Compound	Space group	measured	Method	Remark	Heat of formation [eV per atom]
hexagonal RbSr2AsBr2	P-6m2	-	PET-OMat-S (machine-learned potential)	-	-1.62
trigonal NbMoN	P3m1	-	SevenNet-l3i5 (machine-learned potential)	-	-0.45
cubic gallium(III) antimonide (GaSb)	Pa-3	GaSb (F-43m): formation enthalpy -41.9 kJ/mol	rev-vdW-DF2	-	-0.05
B2NAs	Cmm2	-	r²SCAN	doubtful: it includes the strain energy of another functional's geometry	0.00
shandite Ni3Pb2S2	-	-	SevenNet-l3i5 (machine-learned potential)	-	-0.34
orthorhombic Sr4BiSb	Cmmm	-	MACE-MPA-0 (machine-learned potential)	-	-0.80
Pd2Se3S	P21	-	PBEsol	doubtful: it includes the strain energy of another functional's geometry	-0.28
tetragonal Ba3ZrSn2O9	P4/mmm	-	PBEsol	-	-2.68
monoclinic Sr7Ni2MnO12	C2	-	PBE+U	-	-2.45
orthorhombic NaSbSTe	Pmm2	-	PBE	-	-0.43
rhombohedral ordered Mg0.5Cd0.5SnO3	R3	-	PBEsol+D3(BJ)	doubtful: it includes the strain energy of another functional's geometry	-1.90
trigonal Sn3S5Se	P3m1	-	PBE	doubtful: it includes the strain energy of another functional's geometry	-0.36
orthorhombic Al2GaAs3	Imm2	-	vdW-DF2	doubtful: it includes the strain energy of another functional's geometry	-0.52
monoclinic titanium orthosilicate (TiSiO4)	P2	-	SevenNet-0 (machine-learned potential)	-	-2.94
Pb4Sn2Ta2O13	Imm2	-	PBE	-	-1.96
tetragonal CSi9	I-4	-	PBEsol	-	0.05